First-principles data

According to PET-MAD-S 1.6 (machine-learned potential), AlB2-type NbB2 (P6/mmm, hexagonal) (-2% uniaxial strain along [11-20]) has a volume of 9.2 Å³/atom. When unstrained MgCO3 (R-3c) is measured, the volume is 9.32 Å³/atom (diffraction). According to GGA-PBEsol, magnesite (MgCO3) (R-3c) (-0.8% biaxial strain in the (10-10) plane) has a volume of 9.2 Å³/atom. In experiments on unstrained PtS (P42/mmc), the volume is 18.36 Å³/atom (diffraction). According to GGA-PBEsol, tetragonal PtS (-2% biaxial strain in the (001) plane) has a volume of 17.8 Å³/atom. At the vdW-DF level, Cu3AgI4 (P-43m) shows a volume of 33.3 Å³/atom.